Simulation summary

## cobalt silicide CoSi (space group Pnma, No. 62)
r2SCAN meta-GGA results
bulk modulus: 194 GPa
experimental value: CoSi (P213): bulk modulus = 207 GPa

## Hf3CoSi3 (space group Cmcm)
r2SCAN meta-GGA results
bulk modulus: 176 GPa

## scandium tantalum sulfide Sc3Ta2S10 (space group C2/m, No. 12)
r2SCAN+D4 results
bulk modulus: 39 GPa

## titanium tin oxide Ti6Sn2O (space group P-3m1, No. 164)
r2SCAN meta-GGA results
bulk modulus: 132 GPa

## sodium lithium molybdenum selenide Na3LiMo6Se8 (space group R-3, No. 148)
r2SCAN meta-GGA results
bulk modulus: 47 GPa

## silver gold vanadium oxide AgAu3V4O16 (space group P-1, No. 2)
r2SCAN meta-GGA results
bulk modulus: 22 GPa

## Sc6Ta3C6S2Br (space group P-3m1, No. 164)
r2SCAN meta-GGA results
bulk modulus: 166 GPa

## CsTi15B24Sb6 (space group P-31m, No. 162)
r2SCAN+rVV10 results
bulk modulus: 107 GPa

## CaPd4Al (space group Cmmm)
r2SCAN meta-GGA results
bulk modulus: 122 GPa

## η-MgZn2 (space group P63/mmc, No. 194)
DFT (PBEsol) results
bulk modulus: 74 GPa
experimental value: bulk modulus = 60.2 GPa (single crystal, Hill average of measured single-crystal elastic constants)

## Ti3C2As (space group P-3m1, No. 164)
r2SCAN meta-GGA results
bulk modulus: 197 GPa

## Ni5N (space group Cmmm)
r2SCAN meta-GGA results
bulk modulus: 216 GPa

## titanium vanadium carbide TiVC2 (space group R-3m, No. 166)
r2SCAN+rVV10 results
bulk modulus: 297 GPa

## ScHfVSiO8 (space group I-4m2, No. 119)
r2SCAN meta-GGA results
bulk modulus: 204 GPa

## tantalum telluride Ta3Te2 (space group P4/nmm, No. 129)
r2SCAN+rVV10 results
bulk modulus: 63 GPa

## Pb2TeO6 (space group P312, No. 149)
r2SCAN+rVV10 results
bulk modulus: 97 GPa

## Cs2BeO2 (space group I4/mmm)
r2SCAN meta-GGA results
bulk modulus: 28 GPa

## cesium lanthanum magnesium telluride CsLaMgTe3 (space group Cmcm, No. 63)
r2SCAN meta-GGA results
bulk modulus: 17 GPa

## Er-Tm-Au compound ErTmAu2 (space group Fm-3m, No. 225)
r2SCAN meta-GGA results
bulk modulus: 103 GPa

## titanium nitride Ti5N4 (space group P-3m1, No. 164)
r2SCAN meta-GGA results
bulk modulus: 252 GPa

## HgIn3Ge3SbO14 (space group R-3m, No. 166)
r2SCAN meta-GGA results
bulk modulus: 211 GPa

## Ni3RhSe8 (space group R-3)
r2SCAN meta-GGA results
bulk modulus: 78 GPa

## NaBa3SiS3 (space group I-43m)
r2SCAN meta-GGA results
bulk modulus: 36 GPa

## Na-Pt-Al compound Na2PtAl2 (space group R-3m, No. 166)
r2SCAN meta-GGA results
bulk modulus: 61 GPa

## Nb-Hg-Zn compound Nb6Hg2Zn (space group I4/mmm, No. 139)
DFT (PBEsol) results
bulk modulus: 146 GPa

## Mg-Ir-Be compound MgIr2Be2 (space group P4/mbm, No. 127)
r2SCAN meta-GGA results
bulk modulus: 193 GPa

## sodium calcium rhenium oxide NaCaReO5 (space group P4/nmm, No. 129)
r2SCAN meta-GGA results
bulk modulus: 52 GPa

## potassium zinc indium selenide KZn3InSe5 (space group P212121, No. 19)
r2SCAN meta-GGA results
bulk modulus: 43 GPa

## potassium copper tantalum oxide K7CuTa8O24 (space group P4mm, No. 99)
r2SCAN+U results
bulk modulus: 184 GPa

## Na3AsTe3 (space group P213)
r2SCAN+rVV10 results
bulk modulus: 18 GPa

## Cd2SbI (space group I-42d)
r2SCAN+rVV10 results
bulk modulus: 29 GPa

## Sr4Cu(PO4)3 (space group I-42d, No. 122)
r2SCAN meta-GGA results
bulk modulus: 73 GPa